We ran MACE-MPA-0 (machine-learned potential) on NiAg intermetallic (#187) and found that its mean atomic volume is 15 A^3/atom.
We ran PBEsol on the tungsten titanium vanadium sulfide WTi₂VS₈ (#35) (+1.2% (001) biaxial strain) and found that its mean atomic volume is 18 A^3/atom.
When scandium aluminate (#155) is calculated with optB88-vdW, the mean atomic volume is 10 A^3/atom. In the lab, ScAlO3 (Pnma) shows a volume of 9.30 Å³/atom (293 K, diffraction).
When K₂CaH₂I₂ (#123) is calculated with PBE+D3(BJ), the mean atomic volume is 32 A^3/atom.
We ran PBEsol on NaLi₃H₈N₄ (#82) and found that its mean atomic volume is 9 A^3/atom.
We ran r2SCAN on In3Al3AsSb5 (Pmm2) (+2% biaxial strain in the (001) plane) and found that its mean atomic volume is 32 A^3/atom.
We ran PBE on the dysprosium manganese silicide DyMnSi₃ (#65) and found that its mean atomic volume is 17 A^3/atom.
When CuZn6O7 (Imm2) is calculated with LDA (remark: doubtful), the mean atomic volume is 11 A^3/atom.
When BaSrZrTiO₆ (#216) (5 GPa) is calculated with optB88-vdW, the mean atomic volume is 13 A^3/atom.
We ran LDA on rhombohedral BaTiO3 (R3m) (+1.2% biaxial strain in the (0001) plane) and found that its mean atomic volume is 13 A^3/atom. Measurements on unstrained BaTiO3 (R3m) find a volume of 12.84 Å³/atom (diffraction).
When AlF3 (Pm-3m) (+3% uniaxial strain along [001]) is calculated with PBEsol, the mean atomic volume is 12 A^3/atom. Experiment gives unstrained AlF3 (R-3c) a volume of 10.92 Å³/atom (diffraction).
When fcc gold is calculated with r2SCAN, the mean atomic volume is 18 A^3/atom. When Au (Fm-3m) is measured, the volume is 16.88 Å³/atom (293 K, diffraction).
We ran MACE-MPA-0 (machine-learned potential) on In₃PSb₂ (#44) (-0.75% uniaxial strain parallel to [100]) and found that its mean atomic volume is 32 A^3/atom.
When wurtzite ZnO (P63mc) (-1% uniaxial strain along [0001]) is calculated with Tersoff (force field), the mean atomic volume is 12 A^3/atom. Experimentally, unstrained ZnO (P63mc) has a volume of 11.90 Å³/atom (298 K, diffraction).
When WMoTiSi3 (Amm2) is calculated with PBEsol, the mean atomic volume is 14 A^3/atom.
When Sb₂Cr₄O₁₁ (#12) is calculated with PBE+U, the mean atomic volume is 12 A^3/atom.
We ran PBEsol on LiAlO2 (Pna21) and found that its mean atomic volume is 10 A^3/atom. When LiAlO2 (P41212) is measured, the volume is 10.43 Å³/atom (345 K, diffraction).
When the hafnium niobium oxide HfNbO₄ (#166) is calculated with RPBE+U, the mean atomic volume is 11 A^3/atom.
We ran MACE-MPA-0+D3(BJ) (machine-learned potential) on strontium stannate (#74) (-1.5% (001) biaxial strain) and found that its mean atomic volume is 13 A^3/atom. Experimentally, unstrained SrSnO3 (Pnma) has a volume of 13.07 Å³/atom (diffraction).
When the titanium niobium tantalum carbide Ti₂NbTa₂C₅ (#12) (+1.5% (100) biaxial strain) is calculated with PBE, the mean atomic volume is 11 A^3/atom.
We ran SevenNet-l3i5 (machine-learned potential) on ordered PbS₀.₅Se₀.₅ (#129) and found that its mean atomic volume is 29 A^3/atom.
We ran SevenNet-l3i5+D3(BJ) (machine-learned potential) on ordered WS₀.₅Se₁.₅ (#164) (P3̄m1-ordered, unlike-pair fraction 20%) and found that its mean atomic volume is 19 A^3/atom.
When the hafnium zirconium molybdenum nitride HfZrMo₂N₄ (#25) (+1% (001) biaxial strain) is calculated with PBEsol, the mean atomic volume is 11 A^3/atom.
We ran PBEsol on Cd₂Zn₆S₇Se (#8) (-0.75% (010) biaxial strain) and found that its mean atomic volume is 21 A^3/atom.
We ran PBE on the aluminum gallium phosphide Al₂GaP₃ (#156) and found that its mean atomic volume is 21 A^3/atom.
We ran PBE on 3C-SiC (F-43m) (-1% uniaxial strain along [001]) and found that its mean atomic volume is 11 A^3/atom. When unstrained SiC (F-43m) is measured, the volume is 10.35 Å³/atom (diffraction).
We ran optB88-vdW on ordered Ta₀.₅Nb₀.₅P (#25) and found that its mean atomic volume is 16 A^3/atom.
When hexagonal Laves phase Mn₂Co₃Ge is calculated with PBE, the mean atomic volume is 13 A^3/atom.
We ran PET-OMat-S (machine-learned potential) on orthorhombic dimolybdenum carbide and found that its mean atomic volume is 12 A^3/atom.
We ran rigid-ion Morse (force field) on rutile SnO2 (P42/mnm) and found that its mean atomic volume is 12 A^3/atom. Experimentally, it has a volume of 11.97 Å³/atom (diffraction).
We ran PBE on 211 MAX phase vanadium aluminum carbide (+1% (0001) biaxial strain) and found that its mean atomic volume is 12 A^3/atom.
When WMoS₂Te₂ (#156) (4 GPa) is calculated with rev-vdW-DF2, the mean atomic volume is 20 A^3/atom.